Calculated properties

Formula	Space group	Case	Functional	Remark	Result	experiment
HfNW(11-20) slab	P3m1	6.2 Å film	r2SCAN+D3(BJ)	-	work function 3.30 eV	-
Ag5Cu	Amm2	-	HSE	-	energy of formation 0.05 eV/atom	-
monoclinic wolframite-type copper tungstate(001) slab	-	5.0 Å film	AM05	not the ground state	density of states within about 0.2 eV of the Fermi level 0.540 states/eV per atom	-
MgS3SeZn3(11-20) slab	P3m1	3.9 Å film	HSE	-	surface energy 0.36 J/m2	-
Ga3Mn2Ti	Cmmm	-	GGA-PBEsol	-	lowest optical phonon at the zone centre (negative if imaginary) 142.7 cm⁻¹	-
RbCuTe3	C2/c	(001) surface, 15.4 Å film	r²SCAN	-	mean distance to the nearest neighbour 2.835 Å; distance between the film's outermost nuclei 14.49 Å; shortest distance between two atoms 2.552 Å	-
Ga2InP2Sb(010) slab	Imm2	6.2 Å film	r²SCAN	-	calculated band gap 0.00 eV	-
Br6Ca2Hg	C2/m	neutral antisite mercury on the calcium sublattice, 27-atom cell, from the pure elements	r2SCAN+D3(BJ)	-	defect formation energy 5.43 eV	-
Cu2GaNiSc4	R-3m	neutral antisite nickel on the gallium sublattice, 32-atom cell, from the pure elements	GGA-PBEsol	-	defect formation energy 0.38 eV	-
B2Ba2MgS6	C2/m	neutral boron vacancy defect, 33-atom cell, from the pure elements	PET-OMat-S (machine-learned potential)	-	defect formation energy 2.55 eV	-
GaMn2	I4/mmm	-	TPSS	-	density of states within about 0.4 eV of the Fermi level 0.950 states/eV per atom	-
Au2Cu3Ni4	C2/m	-	GGA-PBEsol	-	density of states within about 0.4 eV of the Fermi level 1.243 states/eV per atom; spin polarisation near the Fermi level -21.41 %; largest spin moment on one atom 0.246 μB	-
CHf2N4Ti3(110) slab	I4mm	8.7 Å film	rMS-RPBEl	-	work function 2.31 eV	-
Ca6IrPdSr2	Fm-3m	neutral palladium interstitial, 30-atom cell	r²SCAN	-	density of states within about 0.4 eV of the Fermi level 0.652 states/eV per atom	-
MnO (manganese(II) oxide)	P-62m	-	r2SCAN+rVV10	-	density of states within about 0.4 eV of the Fermi level 0.374 states/eV per atom; largest spin moment on one atom 4.293 μB	MnO (Fm-3m): ordered moment = 5 μB (for Mn, neutron diffraction)
C2Hf3Sn2Zr	P3m1	-	r²SCAN	-	density of states within about 0.4 eV of the Fermi level 0.346 states/eV per atom	-
Co2Mg3Sc2	P2/m	-	HSE	-	calculated band gap 0.00 eV	-
Hg3S2F2	I213	-	GGA-PBEsol	-	calculated widest gap near the Fermi level 1.942 eV; calculated gap between filled and empty levels 1.942 eV	-
Ag2Se3Si(010) slab	P21/c	10.3 Å film	N12	-	calculated band gap 1.58 eV	-
Cu4Mo(110) slab	I4/mmm	3.6 Å film	r2SCAN+SOC	-	work function 4.54 eV	-
Hf5C4N	C2/m	-	GGA-PBEsol	-	density of states within about 0.2 eV of the Fermi level 0.158 states/eV per atom	-
NbSn2	Fddd	-	r²SCAN	-	energy of formation -0.12 eV/atom	-
Ba3Pt4Zn7	P-1	neutral Zn-on-Pt antisite (7-fold site), 28-atom cell, from the pure elements	DFT-LDA	doubtful: it includes the strain energy of another functional's geometry	defect formation energy 1.82 eV	-
BaCa3Sr2	P4/mmm	-	r²SCAN	-	calculated band gap 0.00 eV	-
Ni2U	P63/mmc	-	GGA-PBEsol	doubtful	density of states within about 0.4 eV of the Fermi level 1.783 states/eV per atom	-
LaNiO6I	P312	(11-20) surface, 7.8 Å film	r²SCAN	-	largest spin moment on one atom 0.867 μB	-
La2Au4Ga3Si	P-4m2	neutral Si-on-Ga antisite (4-fold site), 30-atom cell, from the pure elements	GGA-PBEsol	-	defect formation energy 0.11 eV	-
ordered Zn0.2Cd0.8Se	I-4	-	mBJ	-	median energy of the optical transitions 6.106 eV	-
MnPdTe	R3m	-	vdW-DF2	-	density of states within about 0.4 eV of the Fermi level 0.461 states/eV per atom; largest spin moment on one atom 3.983 μB	-
Cu2CdGeS3Se	Cm	(010) surface, 7.8 Å film	HSE03	-	calculated smallest direct gap 2.164 eV	-
Mo2N4TaW	C2	neutral carbon at an interstitial site, 24-atom cell	r²SCAN	-	largest shift of a host atom 0.555 Å	-
Ca2CuFeO3S	P4/nmm	-	r²SCAN	-	density of states within about 0.4 eV of the Fermi level 0.134 states/eV per atom; spin polarisation near the Fermi level -55.96 %; largest spin moment on one atom 3.753 μB	Ca2CuFeO3S (P-42m): ordered moment = 3.78 μB (for Fe, 8 K, neutron powder diffraction)